We ran PBEsol on orthorhombic Sn2GeC (Pmm2) (remark: doubtful) and found that its density of states within about 0.2 eV of the Fermi level is 0.350 states/eV per atom and its mean Fermi velocity is 6.689 10⁵ m/s. We ran revTPSS on tetragonal RhTi (P4/mmm) (-2% biaxial strain parallel to (110)) and found that its volume is 14.3 Å³ per atom. In experiments on unstrained RhTi (P4/mmm), the volume is 14.60 Å³/atom (diffraction). We ran PET-MAD-S 1.6 (machine-learned potential) on Al3B5N4As4 (Cm) and found that its volume is 13.5 Å³ per atom. We ran PBE on tetragonal Ti2LaKO6 (I-42m) ((001) plane strained biaxially by +1.6%, remaining dimensions unchanged) and found that its mean distance to the nearest neighbour is 2.122 Å, its shortest distance from O to its first shell of neighbours is 1.984 Å and its longest distance from O to its first shell of neighbours is 2.009 Å. When orthorhombic In16Pd4Pt3Gd2 (Cmmm) is calculated with PBE+U, the volume is 22.6 Å³ per atom. When rock-salt NaBr is calculated with CHGNet 0.3.0 (machine-learned potential) (remark: without LO-TO splitting), the highest zone-center phonon is 103 cm⁻¹. Measurements on NaBr (Fm-3m) find a highest zone-centre phonon of 135 cm⁻¹ (film, far-infrared transmission). When cubic CdSr3 (Fm-3m) is calculated with PW91, the formation energy is -0.09 eV per atom. When rhombohedral ScCl3 (R-3) (+1.5% biaxial strain parallel to (0001)) is calculated with LDA, the volume is 24.0 Å³ per atom. As measured, unstrained ScCl3 (R-3) has a volume of 26.11 Å³/atom (293 K, diffraction). When rhombohedral ordered Sc0.8In0.2N (R-3m) (+0.8% biaxial strain parallel to (0001)) is calculated with PBEsol, the calculated band gap is 0.46 eV. We ran PBE on tetragonal FeSi2 (uniaxial strain ∥ [100]: +0.75%) and found that its lowest optical phonon at the zone centre (negative if imaginary) is 220.2 cm⁻¹. When zinc-blende CdSe (uniaxial strain ∥ [001]: +3%) is calculated with PET-OMat-S (machine-learned potential), the volume is 30.1 Å³ per atom. In experiments on unstrained CdSe (P63mc), the volume is 28.05 Å³/atom (diffraction). We ran PET-OMat-S (machine-learned potential) on hexagonal Au2Ba (P6/mmm) and found that its volume is 29.4 Å³ per atom. Measurements on it find a volume of 27.44 Å³/atom (diffraction).